DFT results

C$_7$H$_7$NO$_3$S [P$\bar{1}$], at a pressure of 6 GPa
functional: r2SCAN+D4
average volume per atom: 7.9 Å³ per atom
measured: C7H7NO3S (P-1) at ambient pressure: volume 10.10 Å³/atom (120 K, diffraction)